| Crystal | Space group | System | Functional | Remark | Result | measured |
|---|---|---|---|---|---|---|
| rhombohedral W₃Mo | R-3m, rhombohedral | +3.6% biaxial strain in the (11-20) plane | r²SCAN | - | c 2.849 Å; mass per unit volume 16.22 g/cm3; mean nearest-neighbour distance 2.723 Å; shortest Mo–neighbor distance in the first coordination shell 2.723 Å; first-shell Mo bond distance (max.) 2.849 Å; strain perpendicular to the (11-20) plane -2.940 % | - |
| monoclinic WNb | P2₁/m, monoclinic | - | r²SCAN | - | electronic density of states near the Fermi level (within about 0.2 eV) 0.626 states/eV per atom; average vF 6.438 10⁵ m/s | - |
| indium monophosphide | - | - | PBEsol | - | energy relative to wurtzite -5.17 meV atom⁻¹ | - |
| trigonal Ca₂Mg₄SbBi₃ | P3m1, trigonal | on the lattice of Ca2Mg4AsBi3 | HSE06 | - | calculated energy band gap 1.23 eV | - |
| orthorhombic Sn₂ZrTiO₆ | Pmm2, orthorhombic | +3% uniaxial strain along [001] | GLLB-SC | - | calculated min. direct gap 3.135 eV | - |
| rhombohedral vanadium trichloride | R-3, rhombohedral | - | PBE0 | not the ground state | calculated energy band gap 0.00 eV | VCl3 (R-3): band gap 2.08 eV (film, 1 layer, 4.3 K, scanning tunnelling spectroscopy) |
| orthorhombic Cs₂HgS₂ | Pbam, orthorhombic | -1.2% biaxial strain in the (010) plane | PBEsol | - | first-shell Cs bond distance (max.) 4.469 Å; strain perpendicular to the (010) plane 1.180 % | - |
| monoclinic Ge₂BiSb₃Te₈ | Pm, monoclinic | -0.75% biaxial strain in the (001) plane | rev-vdW-DF2 | - | first-shell Ge bond distance (max.) 2.864 Å; strain perpendicular to the (001) plane 0.846 % | - |
| orthorhombic yttrium orthoniobate | Cmmm, orthorhombic | - | PBEsol | - | hole conductivity effective mass (directional harmonic mean) 2.325 m₀ | - |
| HfTaC2 | P4/mmm | - | PBE | - | mass per unit volume 13.48 g/cm3; mean nearest-neighbour distance 2.270 Å; lattice constant a 3.225 Å; c 4.539 Å; ⟨dNN⟩ (Hf site, 6-fold coordination) 2.277 Å | Ta0.5Hf0.5C (alloy, rock salt, Fm-3m): density 13.6 g/cm³ (X-ray diffraction) |
| orthorhombic Ti₃GeO₈ | Cmmm, orthorhombic | on the lattice of Sn3GeO8 | PBEsol | without LO-TO splitting | highest-frequency Γ mode without LO–TO splitting 663 cm^-1 | - |
| tetragonal MnZn₃ | P4/mmm, tetragonal | +2.25% biaxial strain in the (100) plane, other dimensions held | PBE | - | electronic density of states near the Fermi level (within about 0.4 eV) 0.455 states/eV per atom; highest spin magnetic moment among all atomic sites 2.922 μ_B; mean biaxial stress (tension positive) 4.583 GPa | unstrained MnZn3 (α): ordered moment 2.5 μB (for Mn, neutron diffraction) |
| LiMg2Ge | Fm-3m | - | PW91 | - | mean atomic volume 19.4 Å3/atom | - |
| rhombohedral MgBi₂HfO₆ | R3, rhombohedral | - | MACE-MPA-0 (machine-learned potential) | - | Hill shear modulus 42.84 GPa; Young's modulus E in the Hill approximation 111.8 GPa; elastic stiffness c11 185.2 GPa; elastic stiffness c12 95.22 GPa; elastic stiffness c13 42.77 GPa; elastic stiffness c33 148.5 GPa | - |
| monoclinic ScInN₂ | Pm, monoclinic | +1.5% uniaxial strain along [100] | PBEsol | - | mean atomic volume 12.0 Å3/atom | - |
| orthorhombic FePt₂Ni₉ | Cmmm, orthorhombic | - | PBEsol | doubtful: it includes the strain energy of another functional's geometry | heat of formation -0.05 eV atom⁻¹ | - |